Simulation summary

SiGe [No. 156], +2.4% biaxial strain in the (0001) plane; PET-OMAD-S (machine-learned potential) (remark: without LO-TO splitting); highest zone-center phonon frequency: 451 cm-1; vs expt.: Si0.5Ge0.5 (diamond-type random alloy, Fd-3m): highest zone-centre phonon 490 cm⁻¹ (film, 300 K, Raman scattering)
Rb4SnS4 [P-43m]; DFT-PBE (remark: without LO-TO splitting); highest zone-center phonon frequency: 310 cm-1
Al2TeSe [No. 160]; PBE+D3(BJ); mean electron effective mass: 0.36 m_e
cryolite-type sodium hexafluoroscandate, -2% biaxial strain in the (001) plane; DFT-PBEsol; longest distance from Sc to its first shell of neighbours: 2.027 Å; strain normal to the (001) plane: 1.895 %
tetragonal perovskite SRO [No. 140], +1.2% uniaxial strain along [100]; DFT-PBEsol; density of states within about 0.2 eV of the Fermi level: 0.561 states/eV per atom; spin polarisation near the Fermi level: -18.86 %; largest spin moment on one atom: 1.081 μB; energy relative to the unstrained cell: 0.936 meV/atom; uniaxial stress, positive in tension: 2.218 GPa; vs expt.: unstrained SrRuO3 (Pnma): ordered moment 1.4 μB (for Ru, neutron powder diffraction)
sodium tin nitride NaSnN [No. 186]; SevenNet-0 (machine-learned potential); volume: 18.0 Å³/atom; vs expt.: volume 17.44 Å³/atom (220 K, diffraction)
Mg2Hg2STe3 [No. 25]; DFT-PBEsol; mean electron effective mass: 0.07 m_e
PbMg2SeTe2 [No. 44]; DFT (LDA); volume: 34.5 Å³/atom